{"compound": "BaPbO2", "space_group": "C2/c", "method": "HSE06", "theoretical band gap [eV]": 2.50}
{"compound": "tetragonal Be15GaSn16P32", "space_group": "No. 81", "method": "HSEsol", "theoretical band gap [eV]": 0.00}
{"compound": "Al4GeS4", "space_group": "Pa-3", "method": "HSE06", "theoretical band gap [eV]": 3.55}
{"compound": "ScSe2", "space_group": "C2/m", "method": "HSE06", "theoretical band gap [eV]": 1.95}
{"compound": "rhombohedral ordered Ba0.9375Sr0.0625Hf0.25Ti0.75O3", "space_group": "No. 160", "method": "HSE06", "theoretical band gap [eV]": 4.29}
{"compound": "orthorhombic Rb2Pd3S4", "space_group": "No. 70", "method": "HSE06", "theoretical band gap [eV]": 2.30}
{"compound": "tetragonal ordered ZnTe0.5S0.5", "space_group": "No. 122", "experiment": "ZnTe0.5S0.5 (alloy): band gap 2.36 eV", "method": "HSE06", "theoretical band gap [eV]": 2.51}
{"compound": "rhombohedral In2TeS2", "space_group": "No. 160", "method": "HSE06", "theoretical band gap [eV]": 1.48}
{"compound": "orthorhombic Rb2TiO3", "space_group": "No. 64", "method": "HSE06", "theoretical band gap [eV]": 5.54}
{"compound": "Dy2CdS4", "space_group": "Fd-3m", "experiment": "band gap 2.5 eV (spinel)", "method": "r²SCAN", "remark": "4f levels left out", "theoretical band gap [eV]": 1.52}
{"compound": "monoclinic LiBiSi2O6", "space_group": "No. 15", "method": "HSE06", "theoretical band gap [eV]": 5.09}
{"compound": "tetragonal TiIrPt2", "space_group": "No. 123", "method": "r²SCAN", "theoretical band gap [eV]": 0.00}
{"compound": "tetragonal ordered Mg0.25Cd0.25Zn0.5Te", "space_group": "No. 121", "method": "DD-RSH-CAM with spin-orbit coupling", "theoretical band gap [eV]": 2.44}
{"compound": "Zr2Ge3", "space_group": "Immm", "method": "r²SCAN", "theoretical band gap [eV]": 0.00}
{"compound": "chalcopyrite ZnGeSb2", "space_group": "No. 122", "method": "HSE06+D3", "theoretical band gap [eV]": 0.75}
{"compound": "monoclinic KV3O7", "space_group": "No. 12", "method": "HSE06", "theoretical band gap [eV]": 1.86}
{"compound": "Cu4CdZnGe2S8", "space_group": "P-42m", "method": "r²SCAN", "theoretical band gap [eV]": 0.75}
{"compound": "monoclinic Mg2ZnTe3", "space_group": "No. 9", "method": "r²SCAN", "theoretical band gap [eV]": 2.58}
{"compound": "Ge2Te2Se", "space_group": "Cmc21", "method": "HSE06", "theoretical band gap [eV]": 0.00}
{"compound": "tetragonal ordered Mg0.2Zn0.8Se", "space_group": "No. 82", "method": "HSE06", "theoretical band gap [eV]": 2.70}
{"compound": "Tl2Hg3Te4", "space_group": "C2/c", "experiment": "optical gap 0.9 eV (at an unstated temperature)", "method": "G0W0 with spin-orbit coupling", "theoretical band gap [eV]": 1.28}
{"compound": "hexagonal Y2ScGa3O9", "space_group": "No. 185", "method": "HSE06", "theoretical band gap [eV]": 4.78}
{"compound": "hexagonal La23AuAl72", "space_group": "No. 187", "method": "r²SCAN", "theoretical band gap [eV]": 0.00}
{"compound": "β-Ca3Al2N4", "method": "HSE06", "theoretical band gap [eV]": 3.75}
{"compound": "tetragonal ordered CuIn0.5Al0.5Se2", "space_group": "No. 82", "method": "HSE06", "theoretical band gap [eV]": 1.50}
{"compound": "Y2P4O13", "space_group": "C2221", "method": "HSE06", "theoretical band gap [eV]": 7.66}
{"compound": "AgBi7Sb24Se48", "space_group": "Cm", "method": "r²SCAN+rVV10", "theoretical band gap [eV]": 0.00}
{"compound": "triclinic Y6Bi17FeO36", "space_group": "No. 1", "method": "r²SCAN", "theoretical band gap [eV]": 2.02}
{"compound": "cubic Sc16Ge7SbSe32", "space_group": "No. 215", "method": "HSEsol", "theoretical band gap [eV]": 0.00}
{"compound": "kyawthuite (BiSbO4)", "method": "r²SCAN", "theoretical band gap [eV]": 0.97}
{"compound": "triclinic Sr7Cu16GaO24", "space_group": "No. 1", "method": "r²SCAN+U", "theoretical band gap [eV]": 0.38}
{"compound": "corundum-type Mg4Nb2O9", "method": "HSE06", "theoretical band gap [eV]": 5.38}